Simulation summary

Formula  Symmetry  Case  Functional  Remark  Result  experiment
Ru$_3$Co$_3$Ni$_2$Al$_4$  P2/m  (100) surface plane, 6.1 Å thick  GGA-PBEsol  -  mean distance to the nearest neighbour 2.431 Å; distance between the film's outermost nuclei 4.241 Å; shortest distance between two atoms 2.361 Å  -
lithium tetrathiophosphate (Li$_3$PS$_4$)  I-42m  -  r²SCAN  -  energy of formation -1.1 eV/atom  -
Y$_4$RuIr$_2$  R-3m  neutral point defect Y$_\text{Ir}$, supercell size: 28 atoms, reference: pure elements  SOGGA11  doubtful: it includes the strain energy of another functional's geometry  defect formation energy 4.2 eV  -
Sc$_2$Zn$_2$O$_5$  P-3m1  (10-10) surface plane, 11.0 Å thick  r2SCAN+D3(BJ)-ATM  -  surface energy 1.5 J/m2  -
MnPtSe$_3$S  Pm  -  r²SCAN  doubtful: it includes the strain energy of another functional's geometry  energy of mixing from MnPtSe4 and MnPtS4 in the P2/m structure 4.731 meV/atom  -
ordered Hf$_{0.5}$Zr$_{0.25}$Ti$_{0.25}$Se$_2$  P2  -  LDA  doubtful: it includes the strain energy of another functional's geometry  energy of formation -1.3 eV/atom  -
Sc$_4$TiO$_4$Se$_4$  C2/m  (100) surface plane, 6.6 Å thick  HSE06  -  density of states within about 0.2 eV of the Fermi level 0.261 states/eV per atom  -
Zn5NiSe8  F-43m  -  TM  doubtful: it includes the strain energy of another functional's geometry  energy of formation -0.2 eV/atom  -
HfZrTaSe$_6$  -  neutral point defect Ta$_\text{Hf}$ in a sheet, 36 atoms per supercell  r²SCAN  -  density of states within about 0.4 eV of the Fermi level 0.344 states/eV per atom  -
LiO  P-6m2  (11-20) surface, 4.7 Å film  HSE06  -  electron affinity 1.3 eV  -
ordered Hg$_{0.25}$Zn$_{0.75}$Se  P3m1  (11-20) surface plane, 10.1 Å thick  HSE06  -  surface energy 0.2 J/m2  -
thortveitite-type manganese(II) diarsenate  -  (110) surface plane, 10.4 Å thick  r²SCAN  not the ground state  net moment 0.9 μB/atom  -
LuLi$_5$  C2/m  -  r2SCAN+D3(BJ)+SOC  -  density of states within about 0.4 eV of the Fermi level 0.608 states/eV per atom  -
Nb7Mo  P4/mmm  neutral Nb vacancy (site 2 of 4), 32-atom cell  HSE06  -  density of states within about 0.4 eV of the Fermi level 1.026 states/eV per atom  -
Ta$_5$Ti$_2$C$_7$  R-3m  -  LDA  -  density of states within about 0.4 eV of the Fermi level 0.306 states/eV per atom  -
Sc3Pd2AlGa3  P-6  -  MS-PBEl  doubtful: it includes the strain energy of another functional's geometry  energy of mixing from Sc3Pd2Ga4 and Sc3Pd2Al4 in the P-6 structure 40.98 meV/atom  -
Cs$_2$AgAuCl$_6$  I4/mmm  -  MACE-MPA-0 (machine-learned potential)  -  volume 32 Å³/atom  volume 29.98 Å³/atom (diffraction)
NiAl$_2$  I4/mmm  -  HSE06  -  computed band gap 0.0 eV  -
SnAt$_2$  P6$_3$mc  free-standing 2D crystal, layer number N = 1  GGA-PBEsol  -  hole mass (harmonic mean over directions) 0.743 m_e  -
Sn4S5Te3  P3m1  neutral S interstitial, 36-atom cell  r2SCAN+D3(BJ)+SOC  -  density of states within about 0.4 eV of the Fermi level 0.213 states/eV per atom  -
Ni$_6$Sn$_7$Bi  Pm  point defect Ga$_\text{Sn}$ (site 5 of 7), substitution level 1/14  HSE06  -  density of states within about 0.4 eV of the Fermi level 0.322 states/eV per atom  -
InGeTe  R-3m  -  rVV10  -  shear modulus (Hill average) 15.95 GPa; Young's modulus (Hill average) 40.39 GPa; elastic constant C11 61.15 GPa; elastic constant C12 19.42 GPa; elastic constant C13 13.53 GPa; elastic constant C33 47.25 GPa  -
VHfNbC$_3$  P3m1  neutral point defect v$_\text{Hf}$, 24 atoms per supercell  LDA  -  density of states within about 0.4 eV of the Fermi level 0.370 states/eV per atom  -
TcCl3  R-3m  -  LDA  doubtful: it includes the strain energy of another functional's geometry  energy of formation -0.9 eV/atom  -